First-principles data

orthorhombic CuTe | OFR2 | a-axis length 3.304 Å | b 3.925 Å | c lattice constant 7.093 Å [experimental value: a = 3.155, b = 4.092, c = 6.956 Å (diffraction, on the paper's own axes)]
perovskite GdScO$_3$ | DFT-PBEsol | a-axis length 5.717 Å | b 7.899 Å | c lattice constant 5.446 Å [experimental value: a = 5.742, b = 7.926, c = 5.482 Å (diffraction, on the paper's own axes)]
tetragonal KO2 (space group I4/mmm) | BLYP | a-axis length 4.014 Å | c lattice constant 6.832 Å [experimental value: a = 5.72 Å (C11a type, tetragonal, face-centred tetragonal cell setting)]
C15 YbAl$_2$ | AM05 | a-axis length 7.780 Å [experimental value: a = 7.877 Å (Cu2Mg type)]
Pb$_4$FeSb$_6$S$_{14}$ (space group P2$_1$/c) | r²SCAN+D3 (remark: D3 may have made this false) | a-axis length 4.044 Å | b 19.154 Å | c lattice constant 15.604 Å | β 91.86 degrees
V$_5$Si$_3$ (space group I4/mcm) | vdW-DF3-opt2 | a-axis length 9.354 Å | c lattice constant 4.701 Å [experimental value: a = 9.43 Å (W5Si3 type)]
M'-YTaO$_4$ | revPBE | a-axis length 5.161 Å | b 5.658 Å | c lattice constant 5.348 Å | β 95.94 degrees [experimental value: a = 5.11, c = 5.292 Å (XRD, on the paper's own axes)]
Hf$_3$Si$_2$ (space group P4/mbm) | r²SCAN+D4 | a-axis length 6.991 Å | c lattice constant 3.649 Å [experimental value: a = 7 Å (U3Si2 type)]
pyrochlore Sn$_2$Ta$_2$O$_7$ | HSEsol | a-axis length 10.549 Å [experimental value: a = 10.57 Å (sukulaite)]
γ-Si$_3$N$_4$ (space group Fd$\bar{3}$m) | rev-vdW-DF2 | a-axis length 7.774 Å [experimental value: a = 7.738 Å (γ, spinel)]
double perovskite Ba$_2$MgWO$_6$ | r²SCAN+D4 | a-axis length 8.094 Å [experimental value: a = 8.112 Å (single crystal, 300 K, single-crystal X-ray diffraction)]
rock-salt TmAs (space group Fm-3m) | DFT-PBE | a-axis length 5.738 Å [experimental value: a = 5.711 Å (NaCl type)]
MnPSe$_3$ (space group R$\bar{3}$) | PBE+D3 (remark: D3 may have made this false) | a-axis length 6.285 Å | c lattice constant 19.427 Å [experimental value: a = 6.38 Å]
defect chalcopyrite CdIn$_2$Te$_4$ (space group I$\bar{4}$) | LAK | a-axis length 6.495 Å | c lattice constant 12.846 Å [experimental value: a = 6.19 Å]
B2 IrAl (space group Pm-3m) | r²SCAN+rVV10 | a-axis length 2.986 Å [experimental value: a = 2.988 Å (polycrystal, X-ray diffraction)]
ferberite (FeWO$_4$) (space group P2/c) | BEEF-vdW | a-axis length 4.741 Å | b 5.789 Å | c lattice constant 5.006 Å | β 89.27 degrees [experimental value: a = 4.725, b = 5.696, c = 4.95 Å (neutron powder diffraction, on the paper's own axes)]
LiSn2As2 (space group R-3m) | BEEF-vdW | a-axis length 4.074 Å | c lattice constant 26.040 Å
ScAu2 (space group I4/mmm) | DFT-r2SCAN | a-axis length 3.543 Å | c lattice constant 8.766 Å [experimental value: a = 3.508, c = 8.725 Å (MoSi2 type)]
Ba3MgTa2O9 (space group P-3m1) | HSE06+D3 | a-axis length 5.717 Å | c lattice constant 7.027 Å [experimental value: a = 5.774, c = 7.094 Å (diffraction)]
ErVO4 (space group I41/amd) | AM05 | a-axis length 7.069 Å | c lattice constant 6.200 Å [experimental value: a = 7.101, c = 6.274 Å (X-ray powder diffraction)]
CeCo3B2 (space group P6/mmm) | HSEsol | a-axis length 5.140 Å | c lattice constant 2.870 Å [experimental value: a = 5.058 Å (298 K)]
FeB-type YPt | revPBE+D3 | a-axis length 6.868 Å | b 4.494 Å | c lattice constant 5.499 Å
orthorhombic LiCuVO$_4$ | r²SCAN+rVV10 | a-axis length 5.630 Å | b 5.727 Å | c lattice constant 8.666 Å [experimental value: a = 5.645, b = 5.8, c = 8.747 Å (X-ray diffraction, on the paper's own axes)]
hexagonal Na$_3$Sb | MS2 | a-axis length 5.320 Å | c lattice constant 9.462 Å [experimental value: a = 5.36, c = 9.5 Å (α, hexagonal)]